Simulation summary

compound	space group	case	experiment	functional	remark	result
AgCd2CCl	Pm	Hg substituting for Ag, 1 in 6	-	DFT (r2SCAN)	-	calculated maximum gap around the Fermi energy 1.036 eV; calculated gap between the highest occupied and lowest unoccupied levels 0.000 eV
CuAl	P-6m2, hexagonal	In on the Cu site, 1 in 18	-	DFT (r2SCAN)	-	cell parameter a 2.780 angstrom; c 4.090 angstrom; mean dopant-site bond length (CN = 12) 2.791 angstrom; relative change in volume per atom 3.275 %
Cd<sub>2</sub>ZnSTe<sub>2</sub>(010)	Imm2, orthorhombic	4.3 Å film	-	DFT (LDA)	-	EA 3.96 eV
Pt<sub>3</sub>NiAl<sub>6</sub>	P3m1, trigonal	-	-	PET-OMat-S (machine-learned potential)	-	single-crystal elastic constant C44 78.45 GPa
Cs<sub>2</sub>ZnBr<sub>4</sub>	Pnma, orthorhombic	-	-	PBE+D3(BJ)	-	calculated maximum gap around the Fermi energy 3.829 eV; calculated gap between the highest occupied and lowest unoccupied levels 3.829 eV
MnFeTi<sub>2</sub>O<sub>6</sub>	R3, rhombohedral	Co on the Mn site, 1 in 4	-	DFT-PBEsol	-	substitution energy E<sub>sub</sub> 1.03 eV
ordered Ga<sub>0.5</sub>Al<sub>0.5</sub>As<sub>0.5</sub>Sb<sub>0.5</sub>	R3m, rhombohedral	Ge on the As site, under +0.8% of biaxial strain in the (0001) plane (on the ordered crystal's own axes), 1 in 7	-	DFT-PBE	-	cell parameter a 4.255 angstrom; c 20.72 angstrom; mean dopant-site bond length (CN = 4) 2.505 angstrom; relative change in volume per atom 0.393 %
CrB4	Pnnm	(010) surface, 10.9 Å film	-	DFT (r2SCAN)	-	average nearest-neighbor distance 1.766 angstrom; film thickness measured between the outermost atomic centers 10.07 angstrom; minimum interatomic distance 1.613 angstrom
ordered NiGe<sub>0.5</sub>Si<sub>0.5</sub>(010)	P2<sub>1</sub>/m, monoclinic	6.7 Å film	-	DFT (LDA)	-	near-Fermi-level density of states (DOS, window half-width ≈ 0.2 eV) 0.394 states/eV per atom
CoSi<sub>2</sub>	R-3m, rhombohedral	neutral Si self-interstitial, under -2.25% of biaxial strain in the (111) plane, 24-atom cell, Si-rich	-	revPBE	doubtful: it includes the strain energy of another functional's geometry	E<sub>form</sub> 3.17 eV
Co	-	slab cut parallel to the (0001) plane, about 10 Å thick, with Pd for the outermost Co	-	DFT (LDA)	-	near-Fermi-level density of states (DOS, window half-width ≈ 0.2 eV) 1.099 states/eV per atom; spin polarization near E<sub>F</sub> -63.75 %; highest spin moment of any atom 1.711 Bohr magnetons
Al<sub>3</sub>InGa<sub>2</sub>P<sub>3</sub>As<sub>3</sub>	Cm, monoclinic	-	-	DFT-PBEsol	doubtful	average ε<sub>∞</sub> 10.40; directionally averaged long-wavelength refractive index 3.225
CoCuSi4	R-3m	-	-	PET-OMat-S (machine-learned potential)	without LO-TO splitting	ω<sub>max</sub>(Γ) 388 cm⁻¹
vacancy-ordered double perovskite Cs2PtBr6	Fm-3m	(110) surface, 3.8 Å film	-	DFT-PBEsol	-	average nearest-neighbor distance 2.711 angstrom; film thickness measured between the outermost atomic centers 3.540 angstrom; minimum interatomic distance 2.476 angstrom
KSb<sub>2</sub>(010)	C2/m, monoclinic	8.4 Å film	-	HSE06@PBE	-	calculated bandgap energy 0.69 eV
Pb<sub>3</sub>Se<sub>2</sub>Te(100)	Immm, orthorhombic	8.9 Å film	-	LAK	-	calculated minimum direct band gap 1.120 eV
ordered Hf<sub>0.25</sub>Zr<sub>0.25</sub>Ti<sub>0.5</sub>GeSi	C222, orthorhombic	-	-	DFT-PBEsol	-	calculated bandgap energy 0.00 eV
ordered PbSe<sub>0.375</sub>S<sub>0.125</sub>Te<sub>0.5</sub>	I4/mmm, tetragonal	-	-	DFT (LDA)	doubtful: it includes the strain energy of another functional's geometry	formation enthalpy -0.45 eV/atom
Mg4CdHgZn2S8	Cm	-	-	DFT-PBEsol	-	harmonic mean of the directional hole effective masses 0.399 mₑ; mixing energy relative to Mg<sub>2</sub>CdZnS<sub>4</sub> and Mg<sub>2</sub>HgZnS<sub>4</sub> in the Pm structure -0.039 meV/atom
ordered MoTe<sub>1.5</sub>S<sub>0.5</sub>	Cm, monoclinic	nanosheet, 1 layer	-	rev-vdW-DF2	-	calculated minimum direct band gap 1.169 eV
HfZrSnSe<sub>6</sub>	P3m1, trigonal	Te on the Se site (site 6 of 6), 1 in 24	-	PBE+D3(BJ)	-	cell parameter a 3.773 angstrom; c 18.25 angstrom; mean dopant-site bond length (CN = 3) 2.873 angstrom; relative change in volume per atom 0.916 %
AlSb(110)	Cmcm, orthorhombic	16.7 Å film	AlSb (phase not stated): work function 4.86 eV (single crystal, (110) face, n-type)	DFT (LDA)	-	electron work function 4.83 eV
Ga<sub>2</sub>Al<sub>2</sub>P<sub>3</sub>Cl<sub>3</sub>	C2, monoclinic	-	-	PET-OMat-S (machine-learned potential)	-	G<sub>VRH</sub> 26.95 GPa; Young's modulus E in the Hill approximation 69.32 GPa; Hill-averaged Poisson ratio 0.286; polycrystalline longitudinal sound velocity 5.351 km/s; S-wave velocity of the polycrystalline material 2.929 km/s; Debye temperature from elastic constants 353.8 K
InTe	R3m, rhombohedral	nanosheet, 3 layers	InTe (P63/mmc): band gap 2.1 eV (film, 1 layer, scanning tunnelling spectroscopy)	hybrid DFT (HSE06)	-	calculated minimum direct band gap 1.373 eV